First-principles data

Gd2Ba3O7 (I4/mmm, tetragonal) by r²SCAN (remark: the magnetic order is undecided) → largest atomic moment 6.61 μB, magnetisation 0.65 T, size of the spin polarisation at Fermi level 100 %, lead of parallel spins over the best other order 2 meV per magnetic atom
α-lithium boron nitride by HSE06, on the structure from r2SCAN, of the electrons alone, at long wavelengths → refractive index in HSE06 1.893, birefringence in HSE06 0.063
barium metatantalate (Pbam, orthorhombic) by r²SCAN → formation energy -3.28 eV/atom
ordered In2Se0.5S2.5 (Pmmn, orthorhombic) by DD-r2SCANH with spin-orbit coupling → calculated band gap 1.56 eV
Tb3Sb2Te (C2/c, monoclinic) by r2SCAN+rVV10 → bulk modulus 68 GPa
InZnAsSe (R3m, rhombohedral) by r2SCAN's bands fitted to HSE06's (with spin-orbit coupling) → band gap of the bands used, in HSE06 with spin-orbit coupling 0.90 eV
TiSn2O6 (P42/mnm) by r²SCAN → Debye mean of the sound speeds 4.51 km/s, highest sound speed in any direction 8.53 km/s, lowest sound speed in any direction 2.68 km/s, acoustic impedance of a polycrystal 46.6 MRayl, least lattice thermal conductivity at 300 K by Cahill's model 1.34 W/(m K)
VTaC2 (R-3m, rhombohedral) by PBEsol with the coupling to phonons → Sommerfeld coefficient γ 6.36 mJ/(mol K²)
Co7Ni2 (P-31m) by r²SCAN → volume 10.7 Å³/atom
GaFe3Si2 (P-3m1, trigonal) by r²SCAN → volume 10.6 Å³/atom
half-Heusler SnCoNb, temperature: 300 by HSE06 → lattice thermal conductivity along c at 300 K by the Boltzmann equation in HSE06 23.90 W/(m K) [experiment: thermal conductivity = 10.8 W/(m K) (polycrystal, 95% dense, 295 K, less the electrons' part, laser flash)]
BaNaP (P-62m, hexagonal) by HSE06 → formation energy -0.90 eV/atom